Calculated properties

Task: estimate the r2SCAN result for Nb2HfTaC2N2 (space group C2/m, monoclinic).
Answer: N(E) within ~0.4 eV of EF 0.324 states/eV per atom

Q: What does HSE06 give for MoCo2CuAl4 (space group R-3m, rhombohedral)?
A: The calculated electronic band gap is 0.00 eV.

Q: What does r2SCAN give for MgScAl6 (space group P4/mmm, tetragonal) (+1% biaxial strain in the (001) plane)?
A: The N(E) within ~0.2 eV of EF is 0.384 states/eV per atom and the ⟨σ∥⟩ (tension positive) is 1.828 GPa.

Q: What does LDA give for LiCaBN2 (space group I-4m2, tetragonal)?
A: The incompressibility is 70 GPa.

Q: What does r2SCAN give for Fe5Pt2PdNi2 (space group P4/mmm) (+2.4% biaxial strain in the (100) plane)?
A: The N(E) within ~0.2 eV of EF is 0.643 states/eV per atom, the spin polarisation near the Fermi level is -55.77 % and the largest on-site spin moment is 3.148 μB.

Task: estimate the PBEsol result for La3Rh4Ge4 (space group Immm) (+3% biaxial strain in the (001) plane).
Answer: N(E) within ~0.4 eV of EF 0.656 states/eV per atom, strain energy Es 18.13 meV/atom and ⟨σ∥⟩ (tension positive) 4.623 GPa

Task: estimate the mTASK result for CsRbNiH4 (space group I-4m2, tetragonal) (remark: doubtful).
Answer: CBM effective mass 2.07 m_e

Q: What does LDA give for Cu2NiAl3 (space group P4/mmm, tetragonal)?
A: The N(E) within ~0.2 eV of EF is 0.205 states/eV per atom.

Q: What does MS1 give for Ga2TeSe (space group P-6m2, hexagonal) (P-6m2 order with 0% unlike pairs)?
A: The calculated electronic band gap is 0.82 eV.
When GaTe0.5Se0.5 (alloy, monoclinic, C2/m) is measured, the band gap is 1.8 eV (nanostructure, photoluminescence).

Task: estimate the M08-SO result for ZrTiS4 (space group P2/m, monoclinic) (-1.5% biaxial strain in the (100) plane).
Answer: calculated minimum direct band gap 3.487 eV

Task: estimate the PBEsol result for La5As4Bi (space group I4/mmm, tetragonal).
Answer: cell volume per atom 29.9 Å3/atom

Task: estimate the r2SCAN result for CuCAsS (space group R3m).
Answer: cell volume per atom 20.6 Å3/atom